Calculated properties

LaNi2As2 (space group P4/nmm) / PET-OMat-S (machine-learned potential) / cell volume per atom: 17.2 Å³ per atom
HfNbAl₆ (space group No. 12) / PET-MAD-S 1.6 (machine-learned potential) / cell volume per atom: 16.4 Å³ per atom
YAl₂Sc₄N₇ (space group No. 12) / PET-OMAD-S (machine-learned potential) / cell volume per atom: 10.9 Å³ per atom
fcc Co / PET-OMat-S (machine-learned potential) / cell volume per atom: 10.9 Å³ per atom; vs experiment: volume 11.17 Å³/atom (diffraction)
Bi₂O₂Te (space group No. 12) / SevenNet-l3i5 (machine-learned potential) / cell volume per atom: 20.8 Å³ per atom
ZrTiNb (space group No. 187) / DFT (PBEsol) / cell volume per atom: 18.6 Å³ per atom
Na₂H₈AsPO₁₀ (space group No. 6) / DFT (PBEsol) / cell volume per atom: 9.9 Å³ per atom
ordered GaAs₀.₅Sb₀.₅ (space group No. 156) / MACE-MPA-0 (machine-learned potential) / cell volume per atom: 26.9 Å³ per atom
C15 LaRu2 (space group Fd-3m) / PET-OMat-S (machine-learned potential) / cell volume per atom: 19.1 Å³ per atom; vs experiment: volume 19.05 Å³/atom (diffraction)
MgCuAs (space group No. 129) / DFT (PBEsol) / cell volume per atom: 16.3 Å³ per atom; vs experiment: volume 16.31 Å³/atom (diffraction)
TiB (space group Pnma) / DFT (PBEsol) / cell volume per atom: 10.4 Å³ per atom; vs experiment: volume 10.67 Å³/atom (diffraction)
wilkmanite (Ni₃Se₄) (space group No. 12) / DFT (PBEsol) / cell volume per atom: 16.0 Å³ per atom; vs experiment: volume 16.79 Å³/atom (diffraction)
HfO2 (space group Pbca) / DFT (PBEsol) / cell volume per atom: 11.3 Å³ per atom; vs experiment: volume 11.04 Å³/atom (diffraction)
TiTaO₄ (space group No. 14) / DFT (PBE) / cell volume per atom: 11.5 Å³ per atom
orthorhombic Sb2Se3 (space group Pnma) / rVV10 / cell volume per atom: 28.9 Å³ per atom; vs experiment: volume 27.09 Å³/atom (diffraction)
ordered Ba₀.₅Sr₀.₅HfO₃ (space group No. 65) / DFT (r2SCAN) / cell volume per atom: 14.2 Å³ per atom
SrCaTiMnO₆ (space group No. 47) / DFT (PBEsol) / cell volume per atom: 11.0 Å³ per atom
ordered BiOI₀.₇₅Br₀.₂₅ (space group No. 6) / SevenNet-0 (machine-learned potential) (remark: doubtful: it relaxed to a cell whose proportions differ from the given one's by over 8%) / cell volume per atom: 26.9 Å³ per atom
NbW₃ (space group No. 225) / DFT (r2SCAN) / cell volume per atom: 16.2 Å³ per atom
CoIr₂Al₃ (space group No. 164) / MACE-MPA-0 (machine-learned potential) / cell volume per atom: 13.1 Å³ per atom
Zn₃SiSe (space group No. 156) / r2SCAN+D3(BJ) / cell volume per atom: 19.5 Å³ per atom
ordered Sc₀.₅Al₀.₅N (space group No. 8) / PET-OMAD-S (machine-learned potential) (remark: doubtful: it relaxed to a cell whose proportions differ from the given one's by over 8%) / cell volume per atom: 11.7 Å³ per atom
BaMg₂ (space group No. 194) / DFT (r2SCAN) / cell volume per atom: 33.8 Å³ per atom; vs experiment: volume 34.04 Å³/atom (293 K, diffraction)
orthorhombic tridymite (SiO₂) (space group No. 20) / BKS (force field) / cell volume per atom: 14.8 Å³ per atom; vs experiment: volume 15.08 Å³/atom (diffraction)